DFT results

PBE gives SnGe (P6$_3$mc) (-1.2% (11$\bar{2}$0) biaxial strain) a volume of 29.5 Å³ per atom. PBEsol predicts that TiCr$_3$N$_4$ (Pm$\bar{3}$m) (remark: not the ground state) has a volume of 8.7 Å³ per atom. PET-MAD-S 1.6 (machine-learned potential) gives AlPO$_4$ (I$\bar{4}$) a volume of 15.4 Å³ per atom. As measured, AlPO4 (I-4) has a volume of 12.94 Å³/atom (diffraction). LDA predicts that ScAgO$_3$ (P6$_3$cm) (under 8 GPa pressure) has a volume of 11.4 Å³ per atom.